Task: estimate the r2SCAN+rVV10 result for Bi2Y3Se (P-3m1).
Answer: ρ 7.40 g/cm^3, ΔE vs. competing phases 18 meV atom⁻¹, cohesion energy 4.89 eV atom⁻¹ and density of states at the Fermi level 0.28 per eV per atom

Q: What does DFT (r2SCAN) give for ZrK2Ge2O7 (C2/c)?
A: The B0 is 67 GPa.

Task: estimate the DFT (r2SCAN) result for Ni12LaB6 (Cmc2_1).
Answer: B0 204 GPa

Experimentally, SrTe3O8 (P42/m) has a volume of 13.15 Å³/atom (295 K, diffraction).
Task: estimate the DFT (r2SCAN) result for SrTe3O8 (P4_2/m).
Answer: V/N 13 Å³ per atom

Task: estimate the DFT (r2SCAN) result for Nb2Ta2SrO6 (P4/mmm).
Answer: B0 218 GPa

Q: What does DFT (r2SCAN) give for the (331) ReW3 surface (Fm-3m)?
A: The work function is 4.5 eV.

Q: What does PBE0 give for MnPb8Ge7F48 (P-1)?
A: The V/N is 16 Å³ per atom.

Task: estimate the r2SCAN, harmonic result for PtOs5 (Cmmm).
Answer: lowest zone-centre optical mode frequency calculated with r2SCAN (negative if imaginary) 86 1/cm, highest q = 0 phonon frequency from the analytic part of the r2SCAN dynamical matrix 201 1/cm, lowest r2SCAN phonon frequency at zone-boundary points q = G/2 (negative if imaginary) 78 1/cm, frequency of the leading phonon instability in r²SCAN (negative, 0 if no mode is unstable) 0 1/cm, highest r2SCAN phonon frequency 201 1/cm and r²SCAN mean phonon frequency 143 1/cm

Q: What does DFT (r2SCAN) give for hydrogen in an interstitial position in monoclinic cobalt monogermanide?
A: The binding energy of a single interstitial H atom is -0.34 eV, the effective volume of one added hydrogen atom is 2.7 Å^3 and the change in total magnetization of the cell upon insertion of one H atom is 0.00 μB.

Q: What does DFT (r2SCAN) give for Ga3Ni2 (P-3m1)?
A: The E_form is -0.4 eV atom⁻¹.

Q: What does DFT (r2SCAN) give for AlCaGe2 (P-3m1)?
A: The ρ is 4.00 g/cm^3, the ΔE vs. competing phases is 14 meV atom⁻¹, the cohesion energy is 3.86 eV atom⁻¹ and the density of states at the Fermi level is 0.07 per eV per atom.

Q: What does DFT (r2SCAN) give for Ni9Sr2Ge (Cmmm)?
A: The ρ is 7.48 g/cm^3, the ΔE vs. competing phases is 78 meV atom⁻¹, the cohesion energy is 4.20 eV atom⁻¹ and the density of states at the Fermi level is 0.73 per eV per atom.

Q: What does r2SCAN+rVV10 give for CdMg2Se3 (Cmc2_1)?
A: The B0 is 52 GPa.

Task: estimate the r2SCAN+rVV10 result for the (10-1) sodium yttrium sulfate surface (C2/m) (remark: about 1.5 eV less on a face of like energy).
Answer: CBM depth below vacuum (semi-local functional) 2.21 eV and semilocal ionisation potential IP = E_vac − EV 7.97 eV

Q: What does DFT (r2SCAN) give for the (010) Nb3Nd2Si4 surface (Pnma)?
A: The work function is 4.2 eV.

Q: What does DFT (r2SCAN) give for Al2CrMoB2 (Amm2)?
A: The ρ is 5.68 g/cm^3, the ΔE vs. competing phases is 31 meV atom⁻¹, the cohesion energy is 5.16 eV atom⁻¹ and the density of states at the Fermi level is 0.24 per eV per atom.

Task: estimate the DFT (r2SCAN) result for the (110) antiperovskite trisodium oxybromide surface.
Answer: surface energy γ 0.6 J/m^2

Q: What does DFT-PBEsol give for the (10-10) C14 Laves phase Tc2Zr surface?
A: The work function is 3.9 eV.

Q: What does r2SCAN+rVV10 give for PdLaSr (Cmcm)?
A: The V/N is 34 Å³ per atom.

Task: estimate the Slack's formula on r2SCAN's elastic constants result for TiBa24Si7O40 (I-4m2).
Answer: Slack-model lattice thermal conductivity κL at 300 K 1.2 W m-1 K-1

Q: What does vdW-DF3-opt2 give for Ba2Ga (I4/mmm)?
A: The computed bandgap energy is 0.0 eV.

Task: estimate the DFT (r2SCAN) result for the (100) Fe4Nb4Si7 surface (I4/mmm).
Answer: work function 4.9 eV

Q: What does r2SCAN+U+rVV10 give for K3Mo2Cl9 (P63/m)?
A: The computed lowest direct bandgap is 3.67 eV and the computed fundamental gap including spin–orbit effects is 3.65 eV.

Q: What does DFT (r2SCAN) give for Cr3Al24Ca16SbO64 (I-4)?
A: The V/N is 15 Å³ per atom.